Co2AlSn2 (P-3m1) / r²SCAN+rVV10 / mean atomic volume 15.7 Å3/atom
BaPtO3 (P63/mmc) / HSE / mean atomic volume 15.3 Å3/atom
TiVS2Se2 (P-3m1) / DFT-LDA (remark: doubtful) / mean atomic volume 17.5 Å3/atom
Ca3SiO (Imma) / GGA-PBEsol / mean atomic volume 20.3 Å3/atom; vs experimental value: Ca3SiO (Pnma): volume 20.98 Å³/atom (diffraction)
Pt2S3 (platinum sesquisulfide) (R-3m) / r²SCAN+D3(BJ) / mean atomic volume 17.9 Å3/atom
Ba4AsI5 (Immm) / GGA-PBEsol / mean atomic volume 44.7 Å3/atom
C6Br6 (P21/c) / rVV10 / mean atomic volume 21.4 Å3/atom
Cu3AuSn6 (R-3m), -1% uniaxial strain along [0001] / PET-MAD-S 1.6 (machine-learned potential) / mean atomic volume 21.6 Å3/atom
C2H4N2Se2 (P21/c) / r²SCAN+D3(BJ) / mean atomic volume 13.4 Å3/atom
CoAuAgIn (I-4m2), at 6 GPa / GGA-PBEsol / mean atomic volume 15.4 Å3/atom
Ta5CuAl4 (P4/mmm) / r²SCAN / mean atomic volume 16.2 Å3/atom
cubic perovskite BaNbO3 (Pm-3m) / PET-OMAD-S (machine-learned potential) / mean atomic volume 13.6 Å3/atom; vs experimental value: volume 13.18 Å³/atom (diffraction)